Calculated properties

Formula  Space group  Case  Functional  Volume [Å³/atom]  expt.
orthorhombic tridymite (silica)  No. 20  -  PET-MAD-S 1.6 (machine-learned potential)  14.8  volume = 15.08 Å³/atom (diffraction)
trigonal AlGaInP3  No. 156  -  PET-OMAD-S (machine-learned potential)  21.9  -
trigonal NiPtRu2  No. 156  (0001) biaxial strain, ε = -0.5%  optB88-vdW  13.7  -
tetragonal Co4Li3O4F3  No. 139  -  PET-OMat-S (machine-learned potential)  9.4  -
trigonal ordered GaP0.25As0.375Sb0.375  No. 156  -  MACE-MPA-0 (machine-learned potential)  25.3  -
rhombohedral In2PI  No. 166  under 4.5 GPa  PBE  26.0  -
trigonal ordered In0.75Al0.25P0.75As0.25  No. 156  -  r²SCAN  25.0  -
rhombohedral ordered AlP0.6As0.4  No. 160  -  GFN1-xTB (tight binding)  21.5  -
rhombohedral ordered Cd0.2Zn0.8S0.8Se0.2  No. 160  -  MACE-MPA-0 (machine-learned potential)  22.1  -
orthorhombic Al9NbTa2  No. 69  uniaxial [001] strain of +0.8%  PBE  16.1  -
KAuRe2O8  I-4  -  PBEsol  14.9  -
monoclinic BiAgBr4  No. 10  under 1 GPa  PBE  32.0  -
rhombohedral ordered Ga0.4Al0.6As0.6Sb0.4  No. 160  -  PBEsol  25.3  -
rhombohedral ordered In0.2Ga0.4Al0.4N  No. 160  (11-20) biaxial strain, ε = -0.8%  r²SCAN  11.7  -
γ′-Ni3Ti  -  -  PBEsol  11.2  Ni3Ti (P63/mmc): volume = 11.67 Å³/atom (diffraction)
ScF3  Fm-3m  -  PBE  9.6  ScF3 (Pm-3m): volume = 16.15 Å³/atom (300 K, diffraction)
monoclinic ZrCS  No. 12  (001) biaxial strain, ε = +1%  PET-OMat-S (machine-learned potential)  15.2  -
monoclinic ordered W0.125Mo0.875  No. 10  (100) biaxial strain, ε = -1.2%  LDA  15.0  -
cubic ScInTl2F6  No. 225  -  PBEsol  18.5  -
L12 Pt3Zn  Pm-3m  -  r2SCAN+rVV10  14.7  volume = 14.75 Å³/atom (diffraction)
orthorhombic Zr2LuCsO6  No. 38  under 1.5 GPa  revTPSS  14.2  -
tetragonal SZO  No. 140  -  PBEsol  13.7  SrZrO3 (Pnma): volume = 13.79 Å³/atom (diffraction)
CSi5  Cmc21  -  PBE  18.0  -
tetragonal TeMoO6  No. 99  -  SevenNet-0 (machine-learned potential)  14.2  -